Computed values

Fe3Pt2Ni [C2/m], at 9 GPa | hybrid DFT (HSE06) | volume: 13 Å³ per atom
ZrSe2 [R3m, No. 160] | r²SCAN+D3(BJ) | volume: 25 Å³ per atom
Ni7AgIn4 [Imm2] | DFT (r2SCAN) | volume: 14 Å³ per atom
TiSnPtS6 [P3m1, No. 156], in the NbSnPtS6 lattice | r²SCAN+rVV10 | mean distance to the nearest neighbour: 2.458 Å | mean distance from the Ti site to its 6 nearest neighbours: 2.451 Å
BaSrSc4O8 [P-31m] | SG4 | lowest optical phonon at the zone centre (negative if imaginary): -60.89 cm⁻¹
ZrGeO4 [P4/nbm, No. 125] | r²SCAN+D3(BJ) | volume: 10 Å³ per atom [expt.: ZrGeO4 (I41/a): volume 10.41 Å³/atom (diffraction)]
BaMnOsO6 [P312] | r²SCAN-L (remark: doubtful: it includes the strain energy of another functional's geometry) | energy of formation: -1.9 eV per atom
NpIn3 [Pm-3m] | DFT (LDA) | bulk modulus: 82 GPa